PET-MAD-S 1.6 (machine-learned potential) predicts that wurtzite HgS (space group P63mc) (-2.4% uniaxial strain along [11-20]) has a min. optical phonon freq. at Γ (imag. as negative) of 23.04 cm^-1.
GGA-PBE gives NiCo2Fe (space group P4mm) a theoretical density of 8.686 g/cm3, a mean NN distance of 2.476 Å, an a of 2.502 Å, a c lattice constant of 7.097 Å and a ⟨d⟩ from the Ni site to its 12 NNs of 2.512 Å.
PBE+D3(BJ) predicts that ReMoS2Se2 (space group P-6m2) (under biaxial strain of -0.5% in the (0001) plane) has an average volume per atom of 17.9 Å3/atom.
GGA-PBE gives a sheet of WSSe (remark: doubtful) a VBM depth below vacuum of 5.67 eV.
HSE gives GaAlN2 (space group Pmc21) a calculated energy band gap of 4.33 eV.
HSE03 predicts that TiMg2SiO6 (space group R3) has a calculated Eg (direct) of 5.043 eV.
PET-OMat-S (machine-learned potential) gives YNi2P2C (space group I4/mmm) (remark: without LO-TO splitting) a top zone-centre optical mode of 1110 cm^-1.
GGA-PBEsol gives InMo3Te3 (space group P63/m) (under biaxial strain of +1% in the (11-20) plane) an average volume per atom of 24.8 Å3/atom.
GGA-PBE predicts that W3GeSi5 (space group Fmm2) (at 5 gigapascals) (remark: doubtful) has a density of electronic states g(E) within roughly 0.2 eV on either side of the Fermi level of 0.098 states/eV per atom.
GGA-PBEsol gives NiPdGeSi (space group Pmn21) (under biaxial strain of -2% in the (001) plane) a first-shell Ni bond distance (max.) of 2.865 Å and a strain along the (001) plane normal of 2.259 %.
GGA-PBE gives zeta phase Zn13Fe (under biaxial strain of +2% in the (001) plane) an average volume per atom of 14.9 Å3/atom. Measurements on unstrained Zn13Fe (C2/m) find a volume of 14.66 Å³/atom (293 K, diffraction).
EAM (force field) predicts that CuAl2 (space group P-3m1) (under biaxial strain of +2% in the (0001) plane) has an energy relative to the unstrained structure of 8.018 meV per atom and a mean biaxial stress (tension positive) of 4.419 GPa.
r²SCAN predicts that HgP2 (space group P21/c) (remark: doubtful: the gap is so narrow that the bands may be inverted) has an effective mass of electrons of 0.20 mₑ.
GGA-PBE predicts that LiKH2Te2 (space group Pm) (uniaxially strained by +1.6% along [001]) has a hole conductivity effective mass (directional harmonic mean) of 0.818 mₑ, an energy relative to the unstrained structure of 0.271 meV per atom and an applied uniaxial stress (σ > 0 for tension) of 0.232 GPa.
SevenNet-l3i5 (machine-learned potential) gives Pd2Pt2GeSi (space group Pmmm) an average volume per atom of 16.4 Å3/atom.
r²SCAN gives Zr2HfCN2 (space group P3m1) a formation energy of -1.74 eV/atom.
MACE-MPA-0 (machine-learned potential) gives C15 YIr2 (space group Fd-3m) (-1% biaxial strain in the (001) plane) an energy relative to the unstrained structure of 3.134 meV per atom and a mean biaxial stress (tension positive) of -2.797 GPa.
PBE+rVV10L gives ordered Ge0.375Si0.625 (space group P3m1) (under biaxial strain of -3% in the (0001) plane) an average volume per atom of 20.4 Å3/atom.
PET-OMAD-S (machine-learned potential) predicts that TaWO5 (space group Amm2) (+1.5% biaxial strain in the (100) plane) has an average volume per atom of 13.8 Å3/atom.
r2SCAN+rVV10 predicts that BiAlAg6 (space group Pmm2) (remark: doubtful: it includes the strain energy of another functional's geometry) has a formation energy of 0.06 eV/atom.
GGA-PBEsol gives BiNbSrNaO6 (space group F-43m) a formation energy of -2.11 eV/atom.
GGA-PBE predicts that YScInN3 (space group P3m1) (+3% shear strain between [11-20] and [1-100]) has a hole conductivity effective mass (directional harmonic mean) of 0.456 mₑ, an energy relative to the unstrained structure of 4.103 meV per atom and a shear stress component of 3.381 GPa.
r²SCAN predicts that a sheet of SnHfS2Se2 (uniaxial strain εyy = +2%, y in-plane and ⊥ shortest lattice vector) (remark: doubtful) has a VBM depth below vacuum of 6.31 eV.
GGA-PBE predicts that TaSbO5 (space group I4mm) (at 7.5 gigapascals) has an a of 5.304 Å, a c lattice constant of 8.864 Å, a theoretical density of 5.098 g/cm3, a mean NN distance of 1.882 Å, a shortest Ta–neighbor distance in the first coordination shell of 1.827 Å and a first-shell Ta bond distance (max.) of 1.912 Å.